At the HISS level, Eu2Au4ZnGaIn2 [C222, No. 21] shows a magnetic moment per atom of 1.43 μB/atom.
At the SOGGA level, Y6CrIn2N3 [C2/m, No. 12] shows a magnetic moment per atom of 0.36 μB/atom.
At the r²SCAN+D3(BJ) level, VWO5 [P4/n, No. 85] shows a magnetic moment per atom of 0.14 μB/atom.
According to LAK, SrVO2 [R-3m, No. 166] (in the CaVO2 lattice) has a magnetic moment per atom of 0.75 μB/atom.
At the hybrid DFT (HSE06) level, CoNiO3 [R-3, No. 148] shows a magnetic moment per atom of 0.20 μB/atom.
At the DFT-LDA level, CaCo3SnGe [P-6m2, No. 187] (in the CaRh3SnGe lattice) (remark: doubtful) shows a magnetic moment per atom of 0.00 μB/atom.
According to PBEsol+SOC, Mn2STe [Pmn21] (at 1.5 GPa) has a magnetic moment per atom of 2.45 μB/atom.
At the optB88-vdW level, Ba2CuNiO4 [C2/m] (-3% biaxial strain in the (001) plane, other dimensions held) shows a magnetic moment per atom of 0.12 μB/atom.
At the DFT (PBEsol) level, CuGa5O8 [F-43m, No. 216] shows a magnetic moment per atom of 0.01 μB/atom.
According to BEEF-vdW, CuNiGe3O8 [Cm, No. 8] (-2.25% equibiaxial strain in (100)) has a magnetic moment per atom of 0.23 μB/atom.
According to DFT (r2SCAN), MnNi [P4/mmm, No. 123] (in the MnCu lattice) has a magnetic moment per atom of 0.00 μB/atom.
At the r²SCAN+rVV10 level, CrWPt8Pd2 [Fmmm, No. 69] shows a magnetic moment per atom of 0.18 μB/atom.
At the rev-vdW-DF2 level, CeLiGe [P6_3/mmc, No. 194] shows a magnetic moment per atom of 0.27 μB/atom.
At the PBEsol+SOC level, ZrVBr6 [P-31m, No. 162] (pressurized to 1.5 GPa) shows a magnetic moment per atom of 0.00 μB/atom.
According to hybrid DFT (HSE06), GdCuO2 [P6_3/mmc, No. 194] (-1% equibiaxial strain in (0001)) has a magnetic moment per atom of 1.75 μB/atom.
According to DFT-LDA, Mn2FeGa [F-43m] (remark: doubtful) has a magnetic moment per atom of 0.27 μB/atom. Experiment gives Mn2FeGa (tetragonal Heusler (D0_22-type), I4/mmm) a saturation moment per atom of 0.1775 μB (5 K, magnetometry).
According to DFT-LDA, Fe2CoPd2Ni [P4mm, No. 99] has a magnetic moment per atom of 1.47 μB/atom.
At the DFT (PBEsol) level, Ruddlesden-Popper Sr3Fe2O6 [I4/mmm] (+3% shear strain between [001] and [110]) (remark: not the ground state) shows a magnetic moment per atom of 0.76 μB/atom.
At the rMGGAC level, BaMnWO6 [P312, No. 149] (+2% axial strain in the [11-20] direction) shows a magnetic moment per atom of 0.33 μB/atom.
According to hybrid DFT (HSE06), Fe3Co2 [Fmmm, No. 69] has a magnetic moment per atom of 2.53 μB/atom.
At the DFT (r2SCAN) level, ErZnAsO [R-3m] (on the lattice of LaZnAsO) shows a magnetic moment per atom of 0.73 μB/atom.
At the r²SCAN+rVV10 level, RhCo2Al3 [P4/mmm, No. 123] shows a magnetic moment per atom of 0.09 μB/atom.
According to DFT (r2SCAN), stannite-type copper manganese tin selenide has a magnetic moment per atom of 0.62 μB/atom.
According to DFT-LDA, MnNiCu2 [I4/mmm, No. 139] (in the MnPtCu2 lattice) has a magnetic moment per atom of 1.06 μB/atom.
According to rVV10, LiRuBi2O6 [R3, No. 146] (remark: not the ground state) has a magnetic moment per atom of 0.30 μB/atom.
According to DFT (PBEsol), LiFeBr4 [Cmmm, No. 65] (remark: doubtful: it relaxed to a cell whose proportions differ from the given one's by over 8%) has a magnetic moment per atom of 0.00 μB/atom.
At the hybrid DFT (HSE06) level, Zr3Ir6Fe2Co [C2/m, No. 12] (remark: doubtful: the cell isn't fully relaxed) shows a magnetic moment per atom of 0.86 μB/atom.
According to optB88-vdW, Sc6CuP2 [P-62m, No. 189] has a magnetic moment per atom of 0.00 μB/atom.
According to hybrid DFT (HSE06), Sr5EuMg2Ag4 [I4/mmm, No. 139] has a magnetic moment per atom of 0.64 μB/atom.
According to LDA+U, gadolinium orthogallate (GdGaO3) [R-3c, No. 167] has a magnetic moment per atom of 1.40 μB/atom.
According to DFT (PBEsol), IrCo2AlGa2 [I4mm, No. 107] has a magnetic moment per atom of 0.07 μB/atom.
According to DFT (PBEsol), VFePt2 [P4/mmm, No. 123] (remark: doubtful) has a magnetic moment per atom of 0.23 μB/atom.